Simulation summary

crystal; space group; system; method; remark; result; lab value
Sr11C2N10; P42/mnm; -; HSE06; -; computed bandgap 1.4 eV; -
TbGaI; P-3m1; -; r2SCAN+D4; -; mean atomic volume 29 Å3/atom; -
YCuSi2; Cmcm; -; r2SCAN; -; computed bandgap 0.0 eV; -
InSc; P4/mmm; (100) surface plane; r2SCAN+rVV10; -; surface energy per unit area 1.5 J m⁻²; -
NbGe; Pnma; -; r2SCAN; -; computed bandgap 0.0 eV; -
CoCd12As23; P1; -; r2SCAN+rVV10; -; "maximum local magnetic moment 1.81 Bohr magnetons; magnetic polarization J 0.00 T; energy of the lowest non-ferromagnetic order relative to the ferromagnetic state -3 meV per magnetic atom"; -
K2ZrSi2O7; P21/c; -; r2SCAN; -; "D_calc 3.32 g/cm3; energy relative to the most stable decomposition products -15 meV atom⁻¹; E_coh 6.10 eV atom⁻¹"; density 3.28 g/cm³ (monoclinic, single crystal, X-ray density, X-ray diffraction)
Al4MnGd; Pmma; -; r2SCAN; -; bulk elastic modulus 87 GPa; -
In32P31F; P-43m; (311) surface plane; r2SCAN+rVV10; may be polar; surface energy per unit area 1.0 J m⁻²; -
La2SrSe4; I-42d; -; r2SCAN; -; "D_calc 5.88 g/cm3; energy relative to the most stable decomposition products -5 meV atom⁻¹; E_coh 5.19 eV atom⁻¹"; -
HfTaN2; P4/mmm; (001) surface; r2SCAN+rVV10; -; surface energy per unit area 1.9 J m⁻²; -
ZnLa2As4; I-4m2; -; r2SCAN+rVV10; -; "D_calc 6.46 g/cm3; energy relative to the most stable decomposition products 46 meV atom⁻¹; E_coh 4.29 eV atom⁻¹; total density of states (TDOS) at EF 0.31 per eV per atom"; -
Mg2SrO3; P-3m1; -; r2SCAN; -; E_form -2.8 eV atom⁻¹; -
Ti2CaN3; Immm; -; the RPA on formation and cohesion (on r2SCAN's orbitals); from hcp Ti; E_f (RPA) -1.50 eV atom⁻¹; -
orthorhombic Sb2Se3; -; -; DD-RSH-CAM with spin-orbit coupling; -; computed excess of the smallest direct bandgap over the fundamental bandgap at the DD-RSH-CAM level 0.02 eV; -
MoGe2; P6222; no spin; r2SCAN; -; "D_calc 8.88 g/cm3; E_coh 4.51 eV atom⁻¹; total density of states (TDOS) at EF 0.07 per eV per atom"; MoGe2 (β, MoSi2 type, I4/mmm): density 8.91 g/cm³ (calculated from X-ray cell)
TiTe5; Cmcm; (041) surface plane; r2SCAN+D4; -; electron work function 4.6 eV; -
ZnPt4Ni3; I4/mmm; (114) surface plane; RPBE; -; "ΔE_H (RPBE) -0.38 eV; ΔE_S (RPBE) -1.49 eV; RPBE adsorption energy of H relative to that of S 1.11 eV"; -
AlPt2Ba; Pmmn; (100) surface plane; RPA, on RPBE's structures; -; CO adsorption energy (RPA) -1.28 eV; -
Sc6MoO12; R-3; (0001) surface; r2SCAN; -; "energy of adsorption of H2O at a metal or metalloid ion site -0.82 eV; energy of adsorption of CO at a metal or metalloid ion site -0.31 eV; CO adsorption energy minus H2O adsorption energy on a metal/metalloid cation 0.52 eV"; -
Ir3Sr2O8; R-3m; -; r2SCAN; -; mean atomic volume 14 Å3/atom; -
SrTa2O6; Pnma; (201) surface; band alignment (HSE06, as a correction to r2SCAN); -; "conduction-band discontinuity ΔEC with respect to InP (HSE06 hybrid functional) 1.84 eV; HSE06 VBO for holes coming from InP 1.63 eV; lower of the electron and hole barriers from InP (HSE06, most stable facet) 1.63 eV"; -
Al31NiV64C32; P-6m2; -; r2SCAN; -; "D_calc 4.99 g/cm3; energy relative to the most stable decomposition products 8 meV atom⁻¹; E_coh 5.73 eV atom⁻¹; total density of states (TDOS) at EF 0.60 per eV per atom"; -
HfSrO3; Pnma; (100) surface plane; r2SCAN; -; surface energy per unit area 1.4 J m⁻²; -
Ga5Zn3La2; Ibam; -; r2SCAN; -; "D_calc 6.96 g/cm3; energy relative to the most stable decomposition products 0 meV atom⁻¹; E_coh 3.24 eV atom⁻¹; total density of states (TDOS) at EF 0.24 per eV per atom"; -
Ga4SrO7; C2/c; Fe_i center; r2SCAN; may include the filling of a band; Eb of one added Fe atom -3.31 eV; -
Fe3N; C2221; -; r2SCAN; -; "maximum local magnetic moment 2.55 Bohr magnetons; magnetic polarization J 0.00 T; absolute value of the spin polarization at EF 0.00 %; energy of the lowest non-ferromagnetic order relative to the ferromagnetic state -31 meV per magnetic atom"; "Fe3N (P6322): ordered moment 2.2 μB (powder, for Fe, 4.2 K, time-of-flight neutron diffraction); Fe3N (ε, P6322): saturation magnetisation 1.407 T (298 K)"
zinc-blende CuBr; -; -; HSE06; -; computed bandgap 2.2 eV; band gap 2.94 eV (cubic, 293 K)
Y2Ba3O6; I4/mmm; -; derived from a search for surface states (r2SCAN); may differ on a face or cut of like energy; surface-to-bulk band gap ratio (semilocal DFT) 100 %; -
ZnSrB2O5; P-1; -; r2SCAN; -; E_form -2.6 eV atom⁻¹; -
Bi2Te2S; Pnma; -; HSE06; -; "computed minimum vertical gap between the valence and conduction bands 0.95 eV; computed Eg^SOC 0.25 eV"; Bi2Te2S (R-3m): band gap 0.22 eV (polycrystal, from the Seebeck coefficient against temperature)
TaMg2N3; Cmc21; -; r2SCAN; -; E_form -1.3 eV atom⁻¹; -